cubic Ni₈N (Fm3̄m) by GGA-PBEsol -> magnetization M 0.25 μ_B/atom
NdHI2 (P63/mmc), on the lattice of LaHI2 by HSE12s -> magnetization M 0.75 μ_B/atom
MnNiCu2 (I-4m2) by r²SCAN -> magnetization M 1.09 μ_B/atom
B35 FeGe, +3% (101̄0) biaxial strain, out-of-plane dimension fixed by HISS -> magnetization M 1.37 μ_B/atom [experiment: unstrained FeGe (B20, P213): saturation moment per atom 0.5 μB (bulk, field-saturated helimagnet)]
tetragonal MnNbPt₂ (P4/mmm) by MS-B86bl -> magnetization M 0.48 μ_B/atom
B1 CrC, (110)-plane biaxial strain: -1.6% by optB88-vdW -> magnetization M 0.66 μ_B/atom
AlNiF6 (R-3), on the lattice of CrNiF6 by LAK -> magnetization M 0.38 μ_B/atom
triclinic VZr₂Se₃S₃ (P1) by r²SCAN+D3(BJ) -> magnetization M 0.11 μ_B/atom
trigonal BaIrSiO₆ (P312), uniaxially strained by +1% along [112̄0] by optB86b-vdW -> magnetization M 0.17 μ_B/atom
tetragonal BaMn₂Bi₂O (P4/mmm) by LDA -> magnetization M 0.00 μ_B/atom
rhombohedral AuCrS₂ (R3̄m), (101̄0)-plane biaxial strain: -1% by r²SCAN -> magnetization M 0.00 μ_B/atom
monoclinic WTi₂O₆ (C2) by HSE06 -> magnetization M 0.22 μ_B/atom
L21 NbCo₂Sn by HSE06 -> magnetization M 0.75 μ_B/atom [experiment: saturation moment per atom 0.172 μB]
tetragonal MnFe₂ZnN (P4/mmm), (110)-plane biaxial strain: -1% by LDA -> magnetization M 0.82 μ_B/atom
tetragonal MnPt₄ (I4/m) by GGA-PBEsol -> magnetization M 0.81 μ_B/atom
orthorhombic W₃Pt₆CoCu₂ (Cmmm) by HSE06 -> magnetization M 0.19 μ_B/atom
rhombohedral V₃InO₆ (R3) by GGA-PBEsol -> magnetization M 0.60 μ_B/atom
hexagonal Ni₂Ir (P6̄m2) by HSE06 -> magnetization M 0.84 μ_B/atom
CuFeSb (P4/nmm) by r²SCAN -> magnetization M 0.86 μ_B/atom [experiment: saturation moment per atom 0.5667 μB (polycrystal, 2 K, SQUID magnetometry)]
tetragonal MnGaAl₂ (I4/mmm) by LDA+SOC -> magnetization M 0.45 μ_B/atom
monoclinic MgVO₂ (C2/m), +2% [100] uniaxial strain, lateral dimensions fixed by WC -> magnetization M 0.00 μ_B/atom
tetragonal MnFeAgAl₃ (I4/mmm) by AM05 -> magnetization M 0.38 μ_B/atom
spinel MgV₂O₄, uniaxially strained by -1.6% along [001] by r²SCAN+rVV10 (remark: not the ground state) -> magnetization M 0.57 μ_B/atom
tetragonal MnCd₃Se₄ (P4̄2m) by AM05 -> magnetization M 0.00 μ_B/atom
trigonal RuPt₃Ni₂ (P3m1), constrained to the RuCo₃Ni₂ lattice by GGA-PBEsol -> magnetization M 0.20 μ_B/atom
tetragonal MgNiO₂ (P4/mmm) by PBEsol+SOC -> magnetization M 0.10 μ_B/atom
tetragonal MoPt₃Al₂ (P4/mmm), constrained to the MoRu₃Al₂ lattice by LDA (VWN) -> magnetization M 0.00 μ_B/atom
trigonal HfV₃C₂N₂ (P3m1), constrained to the HfTa₃C₂N₂ lattice by GGA-PBEsol -> magnetization M 0.23 μ_B/atom
cubic HfRuFe₄ (F4̄3m) by HSE06 -> magnetization M 2.01 μ_B/atom
rhombohedral CaNi₄O₈ (R3̄m), (0001)-plane biaxial strain: +0.5% by optB86b-vdW+U -> magnetization M 0.15 μ_B/atom
rhombohedral Ge₂MnSe₄ (R3̄m), at 1 GPa by HSE12s -> magnetization M 0.56 μ_B/atom
TiTe3 (P4/mmm) by GGA-PBEsol -> magnetization M 0.48 μ_B/atom